Relaxed structures from a DFT study of Rh on La's site in La2O3 (P-3m1)

They can include metastable forms and reference structures, such as a clean host or a free molecule. Learned potentials proposed many of the starting structures, and made any amorphous part.

A periodic cell (La23O36Rh, charge +4, atomic moments summing to 1.9 μB), relaxed in r2SCAN with forces of up to 0.33 eV/Å left:
60
Lattice="7.8705 0 -6.1266 -3.9353 6.8161 -6.1266 3.9353 6.8161 6.1266" pbc="T T T"
O 5.428 7.881 -9.914
O 1.85 5.749 -8.229
O 5.876 5.522 -8.108
La 3.76 4.597 -7.617
La 5.878 7.851 -7.487
La 1.883 7.959 -7.445
O 2.266 10.186 -6.374
O 5.754 10.146 -6.315
O 3.899 7.004 -6.185
O 2.014 3.469 -6.084
O -0.118 6.894 -6.113
O 7.758 6.888 -6.081
O 7.838 0.276 -6.02
O 6.442 2.899 -5.882
Rh 7.864 1.925 -4.856
La 4.089 2.27 -4.557
La 5.917 5.849 -4.572
La 7.892 9.101 -4.571
La -2.039 5.586 -4.518
La 1.95 5.617 -4.512
La -0.266 8.892 -4.533
La 3.86 9.125 -4.537
La 5.874 12.579 -4.512
O 7.936 4.657 -4.079
O 4.047 4.568 -4.018
O -0.026 4.58 -3.929
O 1.871 7.908 -3.942
O 5.869 8.047 -3.897
O 3.925 11.389 -3.908
O 7.763 11.38 -3.915
O 6.322 1.201 -3.779
O 7.926 3.33 -3.516
O 0.06 2.259 -2.336
O 9.976 5.691 -2.264
O 6.002 5.784 -2.185
O -0.104 8.941 -2.204
O 1.838 12.474 -2.215
O 3.958 2.314 -2.149
O 7.935 9.146 -2.077
O 2.02 5.538 -1.988
O 3.864 9.095 -2.035
La 1.953 1.101 -1.578
La 9.918 7.952 -1.569
La -0.025 11.194 -1.585
La 4.154 4.592 -1.546
La 1.922 7.887 -1.503
La 5.918 8.059 -1.459
La 3.82 11.387 -1.473
La -0.005 4.408 -1.419
La 7.986 4.706 -1.383
O 8.084 6.782 0.024
O 1.805 10.325 0.018
O 4.013 6.758 0.058
O 1.457 2.828 0.264
La 5.899 5.679 1.515
La 2.133 5.763 1.459
La 4.016 9.106 1.46
O 3.943 4.353 1.965
O 1.998 7.965 2.073
O 6.051 7.955 2.068

A periodic cell (La23O36Rh, charge +4), relaxed in r2SCAN with forces of up to 0.65 eV/Å left:
60
Lattice="7.8705 0 -6.1266 -3.9353 6.8161 -6.1266 3.9353 6.8161 6.1266" pbc="T T T"
O 1.849 5.733 -8.212
O 5.879 5.509 -8.089
La 3.761 4.589 -7.608
La 5.882 7.849 -7.505
La 1.888 7.949 -7.45
O 2.277 10.193 -6.38
O 5.75 10.15 -6.328
O 3.912 6.999 -6.175
O 1.991 3.468 -6.093
O -0.109 6.888 -6.112
O 7.767 6.884 -6.068
O 7.834 0.31 -6.016
O 6.393 2.877 -5.895
Rh 7.859 1.91 -4.865
La 4.1 2.268 -4.552
La 5.898 5.874 -4.593
La 7.89 9.115 -4.58
La -2.037 5.6 -4.495
La 1.947 5.614 -4.51
La -0.257 8.895 -4.536
La 3.859 9.13 -4.538
La 5.865 12.594 -4.491
O 7.934 4.618 -4.119
O 4.052 4.57 -4.024
O -0.028 4.582 -3.918
O 1.884 7.901 -3.938
O 5.869 8.056 -3.901
O 3.925 11.393 -3.896
O 7.759 11.389 -3.912
O 6.275 1.187 -3.762
O -2.4 7.864 -3.773
O 7.92 3.297 -3.573
O 0.058 2.253 -2.335
O 9.967 5.696 -2.276
O 6.012 5.781 -2.21
O -0.092 8.949 -2.198
O 1.832 12.487 -2.204
O 3.962 2.319 -2.141
O 7.927 9.143 -2.085
O 2.029 5.536 -1.981
O 3.864 9.092 -2.036
La 1.958 1.118 -1.572
La 9.909 7.964 -1.571
La -0.026 11.198 -1.584
La 4.162 4.591 -1.548
La 1.924 7.89 -1.504
La 5.919 8.057 -1.463
La 3.816 11.386 -1.457
La 0.002 4.398 -1.399
La 7.989 4.71 -1.383
O 8.074 6.763 0.015
O 1.802 10.326 0.019
O 4.013 6.76 0.064
O 1.491 2.813 0.248
La 5.902 5.682 1.522
La 2.145 5.788 1.451
La 4.018 9.114 1.464
O 3.938 4.367 1.972
O 1.994 7.977 2.076
O 6.047 7.954 2.077

A periodic cell (La47O72Rh, charge +4, atomic moments summing to 1.9 μB), relaxed in r2SCAN:
120
Lattice="-11.8058 -6.8161 0 0 -13.6322 0 -7.8705 0 12.2532" pbc="T T T"
O -11.814 -20.182 0.038
O -3.963 -6.813 0.002
O -11.764 -13.639 0.141
O -7.834 -13.603 0.057
O -3.767 -13.559 0.093
O -8.081 -6.8 0.088
O -10.354 -17.571 0.213
O -1.44 -10.724 0.21
Rh -11.806 -18.535 1.231
La -5.891 -14.77 1.496
La -9.754 -14.63 1.491
La -11.79 -11.377 1.508
La -3.775 -11.433 1.518
La -7.788 -11.348 1.523
La -9.842 -8.005 1.521
La -5.911 -7.964 1.484
La -2.022 -7.83 1.47
La -8.066 -4.649 1.52
La -4.003 -4.532 1.479
La -1.963 -1.164 1.51
O -7.906 -15.982 2.031
O -3.885 -9.138 2.024
O -11.789 -15.831 2.087
O -11.816 -9.1 2.144
O -6.006 -5.663 2.09
O -2.005 -5.638 2.14
O -3.936 -2.27 2.148
O -5.804 -12.486 2.152
O -1.526 -12.505 2.247
O -9.774 -12.449 2.191
O -7.86 -9.09 2.178
O -10.296 -5.712 2.261
O -11.792 -17.163 2.602
O -5.952 -14.798 3.93
O -13.774 -14.734 3.868
O -9.816 -14.74 3.903
O -3.852 -11.397 3.878
O -13.805 -7.966 3.921
O -9.815 -7.985 3.941
O -5.843 -7.965 3.904
O -7.974 -4.619 3.87
O -3.985 -4.557 3.918
O -11.792 -11.362 3.965
O -7.807 -11.364 4.009
La -7.906 -15.961 4.553
La -13.8 -12.464 4.597
La -9.807 -12.474 4.622
La -5.845 -12.522 4.59
La -11.82 -9.089 4.591
La -7.836 -9.074 4.611
La -3.883 -9.102 4.557
La -5.934 -5.686 4.564
La -3.948 -2.296 4.593
La -13.795 -19.371 4.696
La -11.81 -15.754 4.726
La -9.831 -5.766 4.714
O -10.049 -17.158 5.923
O -13.584 -17.106 5.928
O -11.833 -6.616 5.935
O -15.64 -20.403 6.013
O -7.943 -6.8 6.044
O -15.689 -13.651 6.135
O -11.827 -13.717 6.052
O -7.888 -13.714 6.149
O -13.796 -10.213 6.087
O -5.78 -10.187 6.148
O -5.982 -3.504 6.085
O -9.845 -10.177 6.172
La -9.814 -14.757 7.644
La -15.745 -11.393 7.62
La -7.86 -11.379 7.569
La -11.792 -11.275 7.631
La -13.877 -7.936 7.644
La -7.829 -4.664 7.641
La -11.8 -4.546 7.644
La -5.999 -1.202 7.593
La -15.774 -18.172 7.661
La -13.716 -14.681 7.66
La -9.783 -8.031 7.707
La -5.819 -8.035 7.663
O -5.872 -12.555 8.206
O -9.877 -12.501 8.215
O -15.8 -9.102 8.25
O -7.927 -2.403 8.247
O -15.62 -15.899 8.323
O -11.783 -15.902 8.289
O -13.724 -12.43 8.304
O -7.818 -9.082 8.306
O -11.867 -8.987 8.287
O -9.842 -5.76 8.306
O -5.883 -5.784 8.318
O -13.805 -5.652 8.298
O -7.863 -11.399 9.909
O -17.813 -8.006 10.041
O -9.765 -14.77 10.076
O -13.682 -14.676 10.108
O -15.75 -11.381 10.069
O -11.743 -11.256 10.128
O -13.889 -7.902 10.094
O -7.853 -4.653 10.079
O -11.79 -4.569 10.094
O -15.81 -18.132 10.158
O -9.827 -8.085 10.246
O -17.654 -14.906 10.256
La -17.759 -19.375 10.679
La -15.549 -15.859 10.74
La -11.741 -15.923 10.737
La -9.802 -12.508 10.687
La -15.837 -9.119 10.726
La -11.966 -9 10.72
La -9.85 -5.725 10.743
La -13.799 -5.61 10.746
La -7.893 -2.424 10.704
La -17.675 -12.562 10.753
La -13.731 -12.398 10.756
La -7.838 -9.233 10.805
O -13.709 -16.991 12.145
O -17.723 -10.211 12.232
O -13.808 -10.202 12.193
O -9.809 -3.403 12.194

A periodic cell (La23O36Rh, charge +4, net moment 2 μB), relaxed in HSE06 with forces of up to 0.38 eV/Å left:
60
Lattice="7.8705 0 -6.1266 -3.9353 6.8161 -6.1266 3.9353 6.8161 6.1266" pbc="T T T"
O 5.421 7.872 -9.907
O 1.838 5.751 -8.236
O 5.875 5.508 -8.109
La 3.747 4.599 -7.633
La 5.885 7.833 -7.481
La 1.878 7.962 -7.445
O 2.284 10.184 -6.403
O 5.756 10.131 -6.343
O 3.896 7.018 -6.216
O 1.993 3.485 -6.1
O -0.125 6.91 -6.111
O 7.75 6.883 -6.077
O 7.831 0.312 -6.003
O 6.463 2.875 -5.878
Rh 7.865 1.925 -4.848
La 5.928 5.858 -4.556
La 3.861 9.125 -4.558
La 7.9 9.109 -4.562
La 4.089 2.269 -4.547
La -2.041 5.584 -4.506
La 1.946 5.609 -4.509
La -0.274 8.881 -4.524
La 5.865 12.588 -4.506
O 7.943 4.652 -4.056
O 4.054 4.569 -4.027
O -0.026 4.576 -3.927
O 1.875 7.898 -3.943
O 5.874 8.051 -3.9
O 3.917 11.383 -3.914
O 7.757 11.385 -3.92
O 6.33 1.207 -3.78
O 7.937 3.345 -3.523
O 0.061 2.254 -2.331
O 3.958 2.321 -2.155
O 9.99 5.698 -2.249
O 6.007 5.793 -2.182
O -0.097 8.932 -2.209
O 1.836 12.481 -2.215
O 3.858 9.091 -2.057
O 7.929 9.149 -2.075
O 2.02 5.532 -1.995
La 1.95 1.101 -1.572
La 4.162 4.604 -1.561
La 9.918 7.957 -1.552
La -0.021 11.179 -1.596
La 1.927 7.878 -1.518
La 5.912 8.07 -1.468
La 3.814 11.38 -1.486
La -0.007 4.401 -1.437
La 8 4.703 -1.378
O 8.1 6.772 0.032
O 1.795 10.338 0.019
O 4.011 6.753 0.063
O 1.431 2.793 0.279
La 5.898 5.685 1.523
La 2.142 5.781 1.492
La 4.019 9.104 1.472
O 3.939 4.348 1.965
O 1.998 7.974 2.089
O 6.053 7.958 2.077

A periodic cell (La23O36Rh, charge +4), relaxed in HSE06 with forces of up to 0.54 eV/Å left:
60
Lattice="7.8705 0 -6.1266 -3.9353 6.8161 -6.1266 3.9353 6.8161 6.1266" pbc="T T T"
O 1.836 5.74 -8.216
O 5.88 5.497 -8.094
La 3.748 4.595 -7.622
La 5.886 7.83 -7.496
La 1.881 7.954 -7.444
O 5.751 10.137 -6.359
O 2.293 10.193 -6.408
O 3.912 7.012 -6.2
O 1.981 3.48 -6.105
O -0.12 6.904 -6.109
O 7.761 6.881 -6.064
O 7.826 0.339 -5.984
O 6.427 2.857 -5.888
Rh 7.858 1.913 -4.858
La 5.917 5.881 -4.574
La 3.859 9.131 -4.561
La 7.9 9.12 -4.573
La 4.101 2.274 -4.539
La -2.033 5.586 -4.486
La 1.945 5.609 -4.509
La -0.269 8.888 -4.534
La 5.855 12.597 -4.482
O 7.942 4.605 -4.101
O 4.059 4.574 -4.027
O -0.022 4.574 -3.917
O 1.883 7.895 -3.943
O 5.874 8.063 -3.904
O 3.913 11.388 -3.9
O 7.755 11.393 -3.915
O 6.28 1.196 -3.764
O -2.411 7.858 -3.774
O 7.927 3.316 -3.578
O 0.059 2.246 -2.331
O 9.981 5.702 -2.262
O 6.013 5.794 -2.205
O -0.091 8.935 -2.209
O 1.83 12.49 -2.203
O 3.961 2.327 -2.142
O 3.86 9.087 -2.058
O 7.924 9.15 -2.082
O 2.027 5.534 -1.992
La 1.956 1.116 -1.567
La 4.167 4.606 -1.559
La 9.907 7.966 -1.557
La -0.023 11.178 -1.599
La 1.929 7.882 -1.521
La 5.913 8.071 -1.47
La 3.808 11.377 -1.47
La 0.003 4.39 -1.416
La 7.999 4.711 -1.372
O 8.095 6.752 0.022
O 1.792 10.335 0.015
O 4.014 6.757 0.073
O 1.452 2.784 0.261
La 5.898 5.691 1.532
La 2.148 5.8 1.477
La 4.025 9.109 1.473
O 3.933 4.36 1.973
O 1.997 7.983 2.09
O 6.055 7.959 2.087

A periodic cell (La23O36Rh, charge +6, net moment 2 μB), relaxed in HSE06 with forces of up to 0.48 eV/Å left:
60
Lattice="7.8705 0 -6.1266 -3.9353 6.8161 -6.1266 3.9353 6.8161 6.1266" pbc="T T T"
O 5.364 7.897 -9.922
O 5.895 5.535 -8.16
O 1.824 5.764 -8.213
La 3.766 4.63 -7.645
La 5.888 7.825 -7.472
La 1.854 7.965 -7.396
O 5.767 10.158 -6.332
O 3.95 6.995 -6.164
O -0.134 6.951 -6.133
O 7.837 0.29 -6.003
O 2.089 3.432 -6.042
O 7.752 6.794 -6.048
O 6.553 2.792 -5.825
Rh 7.875 1.802 -4.911
La 4 2.269 -4.592
La 5.892 5.941 -4.57
La 7.899 9.158 -4.577
La -2.018 5.566 -4.543
La 1.997 5.598 -4.527
La -0.219 8.879 -4.511
La 3.857 9.14 -4.541
La 5.834 12.572 -4.466
O 7.915 4.497 -3.955
O -0.003 4.589 -3.951
O 4.097 4.568 -4.032
O 1.884 7.903 -3.961
O 5.876 8.092 -3.903
O 3.892 11.403 -3.926
O 7.752 11.419 -3.925
O 6.468 1.193 -3.761
O 7.936 3.298 -3.473
O 0.053 2.258 -2.315
O 9.924 5.705 -2.286
O 3.973 2.296 -2.199
O 6.044 5.812 -2.193
O -0.101 8.906 -2.194
O 1.795 12.483 -2.212
O 7.946 9.178 -2.091
O 2.049 5.532 -2.031
O 3.863 9.11 -2.043
La 1.974 1.1 -1.62
La 4.196 4.586 -1.595
La 9.888 7.954 -1.618
La -0.076 11.17 -1.611
La 0.017 4.454 -1.512
La 1.951 7.875 -1.535
La 5.926 8.098 -1.481
La 3.778 11.398 -1.487
La 7.991 4.761 -1.239
O 6.177 3.378 -0.259
O 8.129 6.816 0.038
O 1.794 10.38 0.037
O 3.955 6.748 0.101
O 1.367 2.745 0.304
La 2.135 5.837 1.43
La 5.835 5.667 1.538
La 4.016 9.113 1.465
O 3.882 4.346 1.978
O 6.022 7.939 2.085
O 1.989 7.994 2.08

A periodic cell (La23O36Rh, charge +4, net moment 2 μB), relaxed in DD-RSH-CAM with forces of up to 0.25 eV/Å left:
60
Lattice="7.8705 0 -6.1266 -3.9353 6.8161 -6.1266 3.9353 6.8161 6.1266" pbc="T T T"
O 5.419 7.866 -9.905
O 1.83 5.755 -8.242
O 5.875 5.496 -8.116
La 3.738 4.607 -7.643
La 5.891 7.824 -7.486
La 1.88 7.965 -7.449
O 5.746 10.118 -6.359
O 2.3 10.181 -6.413
O 3.898 7.036 -6.232
O 1.996 3.483 -6.102
O -0.124 6.93 -6.115
O 7.738 6.892 -6.082
O 7.817 0.342 -5.981
O 6.478 2.851 -5.876
Rh 7.869 1.925 -4.844
La 3.858 9.124 -4.558
La 7.899 9.111 -4.562
La 4.096 2.272 -4.536
La -2.048 5.582 -4.503
La 1.949 5.601 -4.511
La 5.946 5.855 -4.55
La -0.28 8.878 -4.51
La 5.859 12.6 -4.5
O 4.059 4.572 -4.026
O 7.947 4.657 -4.049
O -0.026 4.577 -3.926
O 1.877 7.886 -3.944
O 5.872 8.051 -3.903
O 3.914 11.383 -3.915
O 7.749 11.387 -3.924
O 6.359 1.217 -3.779
O 7.949 3.358 -3.522
O 0.064 2.251 -2.326
O 3.954 2.32 -2.156
O 10.001 5.707 -2.241
O 6.009 5.796 -2.183
O -0.091 8.928 -2.21
O 1.83 12.486 -2.216
O 3.854 9.093 -2.057
O 7.922 9.152 -2.078
O 2.022 5.528 -2
La 1.951 1.1 -1.572
La 4.172 4.605 -1.565
La -0.022 11.167 -1.601
La 1.926 7.873 -1.526
La 9.912 7.963 -1.546
La 5.904 8.07 -1.48
La 3.811 11.382 -1.496
La -0.011 4.397 -1.441
La 8.005 4.696 -1.394
O 8.114 6.763 0.031
O 1.785 10.35 0.02
O 4.009 6.748 0.065
O 1.399 2.758 0.306
La 5.897 5.684 1.524
La 2.135 5.785 1.508
La 4.024 9.102 1.485
O 3.934 4.349 1.969
O 1.998 7.98 2.095
O 6.056 7.955 2.082

A periodic cell (La23O36Rh, charge +3, net moment 3 μB), relaxed in DD-RSH-CAM:
60
Lattice="7.8705 0 -6.1266 -3.9353 6.8161 -6.1266 3.9353 6.8161 6.1266" pbc="T T T"
O 5.322 8.233 -10.014
O 5.92 5.686 -8.403
O 1.836 5.827 -8.311
La 3.8 4.674 -7.725
La 5.819 7.833 -7.559
La 1.906 8.087 -7.556
O 3.936 9.092 -7.183
O 2.104 3.451 -6.174
O 4.133 6.459 -6.078
O 7.828 6.479 -6.092
O -0.266 7.021 -6.093
O 6.119 10.576 -6.081
O 7.844 0.668 -5.999
O 6.489 3.097 -6.003
Rh 7.87 2.27 -4.89
La 3.981 2.233 -4.648
La 2.088 5.571 -4.624
La -1.954 5.732 -4.646
La 6.003 5.667 -4.614
La -0.065 9.008 -4.611
La 3.935 9.088 -4.637
La 7.904 9.249 -4.624
La 5.866 12.594 -4.607
O -0.002 4.585 -4.121
O 4.084 4.482 -3.985
O 1.993 7.899 -4.029
O 5.937 8.002 -4.028
O 3.877 11.364 -4.029
O 7.847 11.519 -3.98
O 6.438 1.492 -3.887
O 7.913 3.879 -3.887
O 0.001 2.27 -2.433
O 3.934 2.255 -2.279
O 9.822 5.688 -2.282
O 2.022 5.563 -2.199
O 6.096 5.722 -2.191
O -0.06 8.899 -2.188
O 7.946 9.193 -2.197
O 1.839 12.51 -2.198
O 3.935 9.088 -2.108
La 1.928 1.168 -1.631
La -0.005 4.49 -1.63
La 4.115 4.596 -1.603
La 2 7.841 -1.586
La 5.982 8.036 -1.584
La 9.886 7.972 -1.633
La -0.044 11.177 -1.602
La 3.825 11.387 -1.583
La 8.016 4.54 -1.418
O 5.493 3.422 0.044
O 3.902 6.673 -0.045
O 8.179 6.936 0.028
O 1.863 10.324 -0.046
O 1.406 3.054 0.124
La 3.937 9.087 1.388
La 5.75 5.63 1.503
La 1.918 5.667 1.476
O 1.933 7.928 2.004
O 5.945 7.934 2.004
O 3.81 4.446 2.144

A periodic cell (La23O36Rh, charge +2, net moment 2 μB), relaxed in DD-RSH-CAM with forces of up to 0.19 eV/Å left:
60
Lattice="7.8705 0 -6.1266 -3.9353 6.8161 -6.1266 3.9353 6.8161 6.1266" pbc="T T T"
O 5.909 5.678 -8.378
O 1.839 5.822 -8.348
La 3.803 4.662 -7.722
La 5.81 7.855 -7.601
La 1.884 8.059 -7.53
O 3.914 9.084 -7.172
O 2.075 3.475 -6.185
O 4.075 6.45 -6.094
O 7.847 6.51 -6.095
O -0.227 7.019 -6.118
O 6.129 10.556 -6.085
O 7.857 0.55 -6.029
O 6.407 3.168 -6.029
Rh 7.87 2.266 -4.906
La 3.938 9.074 -4.652
La 3.994 2.243 -4.645
La 2.075 5.583 -4.61
La 6.024 5.615 -4.625
La -1.993 5.793 -4.627
La -0.098 9.003 -4.581
La 7.906 9.219 -4.622
La 5.885 12.579 -4.646
O -0.019 4.599 -4.116
O 4.068 4.489 -3.975
O 1.984 7.905 -4.019
O 5.931 7.989 -4.033
O 3.88 11.35 -4.047
O 7.855 11.495 -3.984
O 6.48 1.523 -3.891
O 7.93 4.044 -3.866
O -2.425 8.164 -3.861
O 0.017 2.284 -2.426
O 3.939 2.24 -2.286
O 2.016 5.567 -2.179
O 6.076 5.719 -2.184
O 9.844 5.711 -2.24
O -0.042 8.919 -2.168
O 7.927 9.178 -2.198
O 1.864 12.504 -2.211
O 3.941 9.088 -2.125
La 1.923 1.149 -1.628
La -0.027 4.503 -1.614
La 4.105 4.593 -1.598
La 2.003 7.854 -1.565
La 5.965 8.018 -1.587
La 9.901 7.995 -1.589
La -0.029 11.197 -1.58
La 3.843 11.374 -1.594
La 8.004 4.513 -1.499
O 3.952 6.696 -0.086
O 1.874 10.28 -0.084
O 5.465 3.416 0.036
O 1.375 3.023 0.148
O 8.188 6.979 0.062
La 3.935 9.103 1.392
La 1.883 5.642 1.525
La 5.76 5.631 1.491
O 1.949 7.927 2.012
O 5.938 7.938 2
O 3.814 4.455 2.153

A periodic cell (La23O36Rh, charge +1, net moment 3 μB), relaxed in DD-RSH-CAM with forces of up to 0.16 eV/Å left:
60
Lattice="7.8705 0 -6.1266 -3.9353 6.8161 -6.1266 3.9353 6.8161 6.1266" pbc="T T T"
O 4.043 9.157 -8.594
O 5.903 5.762 -8.426
O 1.956 5.742 -8.244
La 1.961 8.005 -7.751
La 3.955 4.568 -7.66
La 5.944 7.945 -7.592
O 5.694 3.735 -6.264
O 5.839 10.138 -6.257
O 4.098 6.932 -6.171
O 2.11 10.146 -6.166
O 1.936 3.436 -6.076
O 7.805 6.834 -6.111
O -0.032 6.83 -6.043
La -2.026 5.622 -4.677
La 0.154 9.031 -4.653
La 3.921 2.348 -4.565
La 1.891 5.632 -4.575
La 5.874 5.692 -4.637
La 3.988 9.069 -4.606
La 7.895 9.082 -4.567
La 5.935 12.578 -4.573
Rh 8.65 2.744 -4.204
O -2.074 8.05 -4.098
O 7.91 4.453 -4.03
O 3.998 11.353 -3.964
O 5.678 1.109 -3.914
O -0.045 4.529 -3.94
O 3.912 4.61 -3.901
O 2.024 7.89 -3.943
O 5.936 7.954 -3.913
O 7.845 11.335 -3.948
O 9.826 5.687 -2.27
O 0.026 9.007 -2.281
O 5.946 5.664 -2.187
O 2.004 12.466 -2.216
O 0.009 2.267 -2.126
O 1.928 5.615 -2.057
O 3.95 9.077 -2.147
O 7.901 9.064 -2.14
O 3.849 2.348 -2.008
La -0.005 11.331 -1.574
La 1.906 1.046 -1.489
La -0.141 4.54 -1.498
La 4 4.632 -1.539
La 1.984 7.942 -1.522
La 9.87 7.933 -1.464
La 5.946 7.961 -1.525
La 3.973 11.344 -1.537
La 7.917 4.597 -1.437
O -0.009 13.304 -0.193
O 7.889 6.715 -0.075
O 3.918 6.812 0.01
O 1.93 10.227 0.018
O 1.688 3.291 0.371
La 5.975 5.687 1.533
La 2.059 5.791 1.498
La 3.967 9.102 1.535
O 3.973 4.52 2.037
O 5.926 7.947 2.187
O 2.002 7.976 2.199

A periodic cell (La23O36Rh, net moment 2 μB), relaxed in DD-RSH-CAM with forces of up to 0.11 eV/Å left:
60
Lattice="7.8705 0 -6.1266 -3.9353 6.8161 -6.1266 3.9353 6.8161 6.1266" pbc="T T T"
O 3.998 9.13 -8.524
O 5.914 5.761 -8.407
O 1.965 5.73 -8.259
La 1.988 8.011 -7.782
La 3.962 4.562 -7.659
La 5.913 7.972 -7.639
O 5.677 3.708 -6.264
O 4.078 6.921 -6.16
O 5.853 10.134 -6.219
O 2.083 10.166 -6.15
O 1.918 3.434 -6.089
O 7.831 6.841 -6.097
O -0.032 6.797 -6.025
La -2.003 5.64 -4.657
La 0.117 9.084 -4.661
La 3.909 2.335 -4.572
La 1.89 5.658 -4.581
La 5.867 5.681 -4.645
La 3.973 9.068 -4.604
La 7.894 9.061 -4.574
La 5.941 12.552 -4.594
Rh 8.714 2.777 -4.212
O 7.906 4.459 -4.059
O -2.051 8.051 -4.12
O 3.996 11.35 -3.96
O 5.654 1.073 -3.946
O -0.033 4.519 -3.919
O 3.899 4.599 -3.906
O 2.009 7.912 -3.948
O 5.925 7.943 -3.914
O 7.863 11.326 -3.948
O 0.023 9.025 -2.265
O 5.931 5.642 -2.199
O 9.816 5.685 -2.247
O 3.945 9.073 -2.152
O 2.023 12.502 -2.186
O -0.014 2.266 -2.122
O 1.925 5.637 -2.092
O 7.89 9.051 -2.145
O 3.869 2.332 -2.045
La 0.006 11.353 -1.564
La 7.906 4.548 -1.483
La 3.963 4.604 -1.527
La 1.968 7.942 -1.528
La 5.932 7.935 -1.52
La 9.862 7.925 -1.458
La 3.969 11.35 -1.534
La 1.901 1.102 -1.437
La -0.102 4.525 -1.446
O -0.015 13.307 -0.178
O 7.851 6.734 -0.072
O 3.926 6.802 0
O 1.945 10.212 0.013
O 1.836 3.371 0.227
La 2.056 5.732 1.499
La 5.989 5.71 1.547
La 3.947 9.099 1.544
O 4.014 4.555 2.095
O 1.996 7.96 2.203
O 5.906 7.97 2.206

A periodic cell (La23O36Rh, charge -1, net moment 1 μB), relaxed in DD-RSH-CAM with forces of up to 0.11 eV/Å left:
60
Lattice="7.8705 0 -6.1266 -3.9353 6.8161 -6.1266 3.9353 6.8161 6.1266" pbc="T T T"
O 3.971 9.115 -8.494
O 5.918 5.732 -8.364
O 1.973 5.704 -8.288
La 1.998 7.994 -7.78
La 3.96 4.549 -7.661
La 5.901 7.981 -7.68
O 5.66 3.663 -6.256
O 4.013 6.918 -6.177
O 5.862 10.137 -6.205
O 2.08 10.181 -6.167
O 1.908 3.434 -6.097
O -0.007 6.745 -6.062
O 7.853 6.857 -6.112
La 3.913 2.319 -4.571
La -1.989 5.673 -4.629
La 1.892 5.668 -4.583
La 5.879 5.662 -4.628
La 0.065 9.099 -4.641
La 3.957 9.068 -4.627
La 7.886 9.052 -4.588
La 5.94 12.534 -4.609
Rh 8.747 2.795 -4.209
O -1.96 7.988 -4.077
O 5.652 1.047 -3.956
O 7.885 4.558 -4.027
O 1.994 7.919 -3.952
O 7.874 11.323 -3.956
O 3.985 11.352 -3.971
O -0.027 4.519 -3.9
O 3.892 4.587 -3.909
O 5.914 7.934 -3.932
O 5.899 5.652 -2.187
O 9.826 5.698 -2.212
O 0.033 9.05 -2.238
O 7.877 9.049 -2.16
O 3.941 9.078 -2.177
O 2.027 12.511 -2.186
O -0.014 2.268 -2.105
O 3.878 2.316 -2.065
O 1.923 5.648 -2.107
La 0.012 11.367 -1.556
La 7.886 4.531 -1.536
La 3.935 4.583 -1.513
La 1.969 7.947 -1.525
La 5.913 7.933 -1.526
La 3.968 11.355 -1.534
La 1.909 1.112 -1.422
La -0.077 4.524 -1.424
La 9.85 7.937 -1.448
O 0.004 13.317 -0.164
O 7.827 6.775 -0.065
O 3.94 6.824 -0.014
O 1.97 10.186 0.003
O 1.943 3.417 0.159
La 2.028 5.698 1.519
La 5.985 5.719 1.538
La 3.933 9.099 1.55
O 4.023 4.57 2.116
O 1.988 7.961 2.214
O 5.893 7.976 2.214

A periodic cell (La23O36Rh, charge -2), relaxed in DD-RSH-CAM with forces of up to 0.11 eV/Å left:
60
Lattice="7.8705 0 -6.1266 -3.9353 6.8161 -6.1266 3.9353 6.8161 6.1266" pbc="T T T"
O 3.953 9.082 -8.48
O 1.968 5.662 -8.33
O 5.904 5.693 -8.325
La 1.979 7.948 -7.772
La 5.902 7.993 -7.762
La 3.935 4.515 -7.677
O 5.592 3.561 -6.28
O 3.908 6.86 -6.17
O 5.873 10.121 -6.217
O 2.056 10.179 -6.184
O 0.03 6.66 -6.12
La 3.924 9.056 -4.665
La 3.899 2.282 -4.572
La -1.985 5.64 -4.622
La 5.841 5.64 -4.641
La 1.887 5.663 -4.593
La 7.863 9.016 -4.622
La 0.01 9.12 -4.618
La 5.938 12.508 -4.631
Rh 8.852 2.836 -4.143
O 7.818 4.621 -4.064
O -1.897 7.882 -4.098
O 1.973 7.906 -3.957
O 5.881 7.907 -3.977
O 3.973 11.339 -4.006
O 7.87 11.297 -3.978
O 5.626 1.001 -3.948
O -0.026 4.497 -3.876
O 3.872 4.552 -3.91
O 5.87 5.638 -2.202
O 9.807 5.714 -2.173
O 7.841 9.028 -2.209
O 0.052 9.054 -2.217
O 3.93 9.064 -2.223
O 2.026 12.5 -2.187
O -0.02 2.262 -2.075
O 3.865 2.277 -2.056
O 1.915 5.634 -2.106
La 7.873 4.488 -1.627
La -0.006 11.364 -1.568
La 3.917 4.545 -1.502
La 1.973 7.93 -1.525
La 5.886 7.914 -1.547
La 3.958 11.336 -1.547
La 1.89 1.084 -1.393
La -0.07 4.518 -1.409
La 9.81 7.965 -1.445
O 0.025 13.289 -0.163
O 7.776 6.846 -0.051
O 3.963 6.836 -0.037
O 0.001 6.869 -0.017
O 2.003 10.152 -0.001
O 5.822 10.217 0.007
O 2.027 3.459 0.158
La 1.989 5.652 1.545
La 5.981 5.718 1.523
La 3.921 9.082 1.558
O 4.035 4.595 2.135
O 1.978 7.961 2.221
O 5.868 7.961 2.238
